ordered InTe0.25S0.25Se0.5 (Cm), two-dimensional structure, 1 ML by PBE+D4 -> hole effective mass mh* harmonically averaged over directions 0.247 mₑ
HfZrPtS6 (hafnium zirconium platinum sulfide), two-dimensional structure by DFT-PBE -> IP 6.35 eV
Nb5C2N3 (P-6m2) by MACE-MPA-0 (machine-learned potential) -> isotropic shear modulus μ (Hill approximation) 119.9 GPa, VRH Young's modulus 323.0 GPa, elastic stiffness coefficient c11 541.1 GPa, elastic stiffness coefficient c12 269.9 GPa, elastic stiffness coefficient c13 226.2 GPa, elastic stiffness coefficient c33 641.1 GPa
CaZnF4 (calcium zinc fluoride) (Cmmm), (010) facet, t_film = 10.6 Å by PBE0@PBE -> IP 9.99 eV
TiMoC (I-4m2), (100) surface, 4.3 Å film by PET-OMAD-S (machine-learned potential) -> γ_surf 2.23 J/m2
Hf2ZrS2Se4 (P3m1), Cl-on-S substitution (Cl(S)) (next to 3 Hf), 12.5% Cl doping by DFT (LDA) -> theoretical HOMO-LUMO energy gap ΔEHL 0.000 eV
YTaO4 (yttrium tantalum oxide) (P21/c), (010) facet, t_film = 9.9 Å by RPBE -> IP 7.23 eV
α-quartz SiO2, neutral interstitial Li (Li(i)), 27-atom host supercell, Si-rich regime by rSCAN (remark: doubtful: it includes the strain energy of another functional's geometry) -> ΔEf 1.51 eV
CoFe (P-6m2), (11-20) surface, 8.6 Å film by DFT-PBE (remark: doubtful) -> ⟨dNN⟩ 2.355 Å, film thickness (nucleus to nucleus) 7.202 Å, minimum interatomic distance 2.305 Å
Mg3SeTe2 (C2/m) by DFT (r2SCAN) -> atomic volume 24.3 Å³/atom
4H-SnS2 (P63mc), two-dimensional structure, 3-layer slab by RPBE+D3 -> IP 6.61 eV [measured: SnS2 (P-3m1): ionisation energy 6.44 eV (single crystal, 300 K, slight surface contamination, possible band bending, XPS)]
hcp Fe(0001) surface (P63/mmc), t_film = 5.8 Å by DFT (LDA) (remark: doubtful) -> density of electronic states g(E) within roughly 0.2 eV on either side of the Fermi level 1.218 states/eV per atom
InGaAl3As5 (R3m), (11-20) surface, 4.1 Å film by hybrid DFT (HSE06) -> electron affinity 3.42 eV
WSi2 (tungsten silicide), film with its surfaces parallel to the (0001) planes, thickness of about 9 Å, with substitution of the outermost Si by Sn by DFT-PBE -> ⟨dNN⟩ 2.519 Å, vertical height h between the lowest and highest atoms 7.679 Å, nearest-neighbor distance between a substituted site and the rest of the film 2.762 Å
Sb2Ge3O9, sheet by revTPSS -> electron affinity 2.11 eV
ZrSnS4 (zirconium tin sulfide) (Imma) by DFT-PBE -> hole effective mass mh* harmonically averaged over directions 0.624 mₑ
ZrSiO4(110) surface (F-43m), t_film = 11.7 Å by HSE06@PBE -> theoretical energy band gap 2.89 eV [measured: bulk ZrSiO4 (I41/amd): band gap 7.1 eV (estimate from synchrotron-excited luminescence spectra)]
Ti6InAlC2 (P4/mmm), Zn substituting for Al, 1 in 4 by DFT (r2SCAN) -> ΔE_sub 0.45 eV
intermetallic Ni2Cu3, film with its surfaces parallel to the (001) planes, thickness ≈ 13 Å, indexed as {110} in the underlying cubic cell, Ir substituted for the outermost Ni by DFT-PBE -> E_vac − EF 5.34 eV
Cd2V2O7 (cadmium vanadium oxide) (C2/m), (110) facet, t_film = 16.6 Å by DFT-PBE -> electron affinity 4.61 eV
Hf2TiCN2 (P-3m1), (10-10) surface, 11.0 Å film by DFT-PBE -> density of electronic states g(E) within roughly 0.2 eV on either side of the Fermi level 0.368 states/eV per atom
ordered Ge0.25Si0.75 (P3m1), Mg-on-Si substitution (Mg(Si)) (site 5 of 9), 1/27 substitution by DFT-PBEsol (remark: doubtful: the moment doesn't fit the electron count, so bands are partly filled on this k-mesh) -> total spin moment per cell 0.712 μ_B, maximum local spin moment 0.045 μ_B
MoGeSi (I4mm) by DFT (r2SCAN) -> density of electronic states g(E) within roughly 0.4 eV on either side of the Fermi level 0.134 states/eV per atom
W3GeSi5 (Imm2) by PET-MAD-S 1.6 (machine-learned potential) -> atomic volume 13.6 Å³/atom